SrNiGe3 in I4mm; TM (remark: doubtful: it includes the strain energy of another functional's geometry); heat of formation -0.53 eV/atom
Cs3RbBr4F4 in No. 38; DFT-r2SCAN; heat of formation -2.02 eV/atom
Mg4TeSeCl4 in C2/m; rev-vdW-DF2; heat of formation -1.61 eV/atom
MnCo2Se6 in No. 12, two-dimensional crystal, 1 layer thick; rVV10; heat of formation -0.20 eV/atom
Mg2AlGa3Te8 in No. 5; revTPSS (remark: doubtful: it includes the strain energy of another functional's geometry); heat of formation -0.50 eV/atom
TiNb2Ge2 in No. 127; rVV10 (remark: doubtful: it includes the strain energy of another functional's geometry); heat of formation -0.46 eV/atom
sodium diselenide (NaSe) in No. 194; DFT-r2SCAN; heat of formation -0.99 eV/atom; vs experiment: formation enthalpy -193.9 kJ/mol (reaction calorimetry in liquid ammonia)
BaCa2Au2 in No. 36; DFT-HSE06 (remark: doubtful: it includes the strain energy of another functional's geometry); heat of formation -0.58 eV/atom
MgZrSe2 in No. 194; DFT (LDA) (remark: doubtful: it includes the strain energy of another functional's geometry); heat of formation -1.27 eV/atom
Bi2Sb4S4Te5 in No. 8, two-dimensional crystal, 1 layer thick; optPBE-vdW (remark: doubtful: it includes the strain energy of another functional's geometry); heat of formation -0.19 eV/atom
SrGe2Br6 in No. 12; rev-vdW-DF2; heat of formation -1.32 eV/atom
LaRh2Si2 in No. 139; DFT-r2SCAN; heat of formation -1.14 eV/atom
KLiZnTe2 in No. 119; DFT-HSE06; heat of formation -0.99 eV/atom
Pt4S3Se5 in No. 6; r²SCAN+D3(BJ); heat of formation -0.47 eV/atom
Li2Ta3N5 in No. 12; r²SCAN+D3(BJ); heat of formation -1.36 eV/atom
La4Co2Zn2Cd in No. 10; MACE-MPA-0 (machine-learned potential); heat of formation -0.25 eV/atom
Ba2GeO4 in I4/mmm; MS-PBEl (remark: doubtful: it includes the strain energy of another functional's geometry); heat of formation -2.32 eV/atom
Hf6Nb6SnSi3 in No. 148; BEEF-vdW (remark: doubtful: it includes the strain energy of another functional's geometry); heat of formation -0.25 eV/atom
V2O5 in P21/c; r²SCAN+D3(BJ); heat of formation -2.41 eV/atom; vs experiment: V2O5 (Pmmn): formation enthalpy -1551 kJ/mol (powder, 298 K, standard enthalpy quoted from the CRC Handbook)
Ru2IrCo2 in R3m; DFT-PBEsol; heat of formation 0.14 eV/atom
SrAgTaS4 in No. 11; DFT-HSE06 (remark: doubtful: it relaxed to a cell whose proportions differ from the given one's by over 8%); heat of formation -1.19 eV/atom
AgCu3 in No. 166; PET-OMat-S (machine-learned potential); heat of formation 0.09 eV/atom
Ca4MgS5 in No. 71; mBEEF; heat of formation -2.21 eV/atom
UPS in No. 129; DFT (LDA) (remark: doubtful: it includes the strain energy of another functional's geometry); heat of formation -1.20 eV/atom